{"compound": "TiO", "space_group": "P-62m", "system": "-0.75% biaxial strain in the (0001) plane", "method": "PET-OMat-S (machine-learned potential)", "volume [Å³ per atom]": 10, "experiment": "unstrained TiO (Fm-3m): volume 9.11 Å³/atom (diffraction)"}